Calculated properties

Mo<sub>3</sub>Rh in Pm-3n; PET-OMAD-S (machine-learned potential); V/N 15 Å3/atom
NaRhTe<sub>2</sub> in R-3m; r2SCAN; volumetric mass density 6.231 g cm⁻³; average nearest-neighbor distance 2.828 Å; lattice parameter a 4.040 Å; c-axis lattice parameter 21.56 Å; ⟨d⟩ from the Te site to its 3 NNs 2.690 Å
YAgSSe in R-3m; r²SCAN+D3(BJ)-ATM; lowest q = 0 optical phonon frequency ν<sub>opt</sub> (minus sign if imaginary) 53.77 1/cm; average ε<sub>∞</sub> 7.421; orientationally averaged refractive index in the long-wavelength limit 2.724; signed birefringence (n<sub>ε</sub> − n<sub>ω</sub>) 0.034
K<sub>2</sub>TlInCl<sub>8</sub> in I-4, under 2 GPa; DD-r²SCANH; calculated band gap 5.7 eV
In2Al2PAs3 in P-4m2; HSE06; calculated direct band gap 1.734 eV
SnO2 in C2/m; HSE06; calculated band gap 3.0 eV [lab value: SnO2 (phase not stated): band gap 3.5 eV (approximate value, undoped n-type)]
Cd<sub>3</sub>PFI<sub>2</sub> in Pm; r2SCAN (remark: doubtful); directional harmonic mean hole mass ⟨1/m<sub>h</sub>*⟩⁻¹ 0.364 m_e
SrAg<sub>2</sub>P<sub>2</sub> in I4/mmm; r2SCAN; ρλ along the c-axis 20.65 10⁻¹⁶ Ω m²
Cd2Sn3O8 in C2/m, at 1.5 GPa; r2SCAN; lowest q = 0 optical phonon frequency ν<sub>opt</sub> (minus sign if imaginary) 100.7 1/cm; average ε<sub>∞</sub> 3.960; orientationally averaged refractive index in the long-wavelength limit 1.990
AgNO<sub>3</sub> in R-3c; HSE06; lowest q = 0 optical phonon frequency ν<sub>opt</sub> (minus sign if imaginary) 19.25 1/cm
Cs<sub>2</sub>PbF<sub>6</sub> in P-3m1; HSE06; conduction-band effective mass 0.96 m_e
CsKBe<sub>2</sub>Br<sub>6</sub> in Cm; PET-OMat-S+D3(BJ) (machine-learned potential); V/N 31 Å3/atom
HfPt2Cu in I4/mmm; PET-OMAD-S (machine-learned potential); V/N 15 Å3/atom
Mo<sub>2</sub>S<sub>2</sub>SeTe in Cm; LDA (VWN); calculated direct band gap 1.307 eV
Hf<sub>2</sub>V<sub>3</sub>Pt in R-3m; OFR2; N(E) within ~0.2 eV of E<sub>F</sub> 0.804 states/eV per atom
Cu<sub>2</sub>Bi<sub>2</sub>O<sub>2</sub>SSe in P4mm, +1.2% uniaxial strain parallel to [001]; DSH; calculated direct band gap 1.662 eV [lab value: unstrained BiCuOS0.5Se0.5 (alloy, P4/nmm): band gap 0.89 eV (infrared diffuse reflectance)]
MgScSi<sub>2</sub> in P4/mmm, fixed MgScGe<sub>2</sub> cell; r2SCAN; lowest q = 0 optical phonon frequency ν<sub>opt</sub> (minus sign if imaginary) 122.0 1/cm
ScZnPO in P4/nmm, fixed YZnPO cell; HSE06; calculated band gap 1.3 eV
FeSi in Pm-3m; r2SCAN; bulk elastic modulus 271 GPa [lab value: bulk modulus 225 GPa (powder, experimental equation of state to 67 GPa)]
ZrAg5Sb in P4/mmm; PBEsol; lowest q = 0 optical phonon frequency ν<sub>opt</sub> (minus sign if imaginary) 60.66 1/cm; phonon-limited basal-plane resistivity at room temperature 31.43 μΩ-cm; c-axis resistivity due to electron-phonon scattering at room temperature 53.55 μΩ-cm; EPC constant λ 0.599; electron mean free path at room temperature 3.921 nm
RhIr2Mg3 in P4/mmm, on the lattice of RhNi2Mg3; HSE06; calculated band gap 0.0 eV
Sc<sub>2</sub>ZnIn in P4/mmm, shear strain of +6.75% between the [100] and [001] directions; HSE06; lowest q = 0 optical phonon frequency ν<sub>opt</sub> (minus sign if imaginary) 101.5 1/cm
TaPt<sub>2</sub>Al in P4/mmm; HSE06 (remark: without LO-TO splitting); top zone-centre optical mode 306 1/cm
Ba<sub>3</sub>La<sub>4</sub>O<sub>9</sub> in R3; r2SCAN; volumetric mass density 5.830 g cm⁻³; average nearest-neighbor distance 2.406 Å; lattice parameter a 6.365 Å; c-axis lattice parameter 27.07 Å; average bond length from La to its 6 closest atoms 2.458 Å
orthorhombic InS in Pnnm; LDA; calculated band gap 0.7 eV [lab value: band gap 1.9 eV (orthorhombic)]
Ag<sub>2</sub>HgPbS<sub>2</sub>Te<sub>2</sub> in Fmm2; SOGGA; N(E) within ~0.2 eV of E<sub>F</sub> 0.384 states/eV per atom
Sn3Bi2Se6 in P-31m; PET-OMAD-S (machine-learned potential); Voigt–Reuss–Hill shear modulus 18.93 GPa; Hill Young's modulus E<sub>H</sub> 49.11 GPa; single-crystal elastic constant C11 54.69 GPa; single-crystal elastic constant C12 28.60 GPa; single-crystal elastic constant C13 30.65 GPa; single-crystal elastic constant C33 81.18 GPa
Ti<sub>6</sub>GeSi<sub>2</sub> in P-62m; PBEsol; lattice parameter a 6.862 Å; c-axis lattice parameter 3.422 Å; volumetric mass density 4.949 g cm⁻³; average nearest-neighbor distance 2.576 Å
Pb<sub>3</sub>Sn<sub>2</sub>SeTe<sub>4</sub> in I4mm, +1.2% uniaxial strain parallel to [100]; PBEsol; V/N 32 Å3/atom
La<sub>2</sub>AgSi in Fm-3m; r2SCAN; lattice parameter a 7.523 Å; volumetric mass density 6.454 g cm⁻³; average nearest-neighbor distance 3.258 Å
Sr<sub>2</sub>La<sub>2</sub>NaLiS<sub>2</sub>Se<sub>4</sub> in Amm2; MS0 (remark: doubtful: it includes the strain energy of another functional's geometry); ΔH<sub>f</sub> -2.0 eV atom⁻¹
SrCu<sub>3</sub>O<sub>4</sub> in Cmmm, uniaxial ε_[010] = -1.5%, ε<sub>⊥</sub> = 0; PBEsol+DMFT; maximum long-time d-shell magnetic moment in the paramagnetic phase 0.463 μB; largest instantaneous d-electron local moment 0.909 μB; quasiparticle mass enhancement factor m*/m<sub>b</sub> 3.393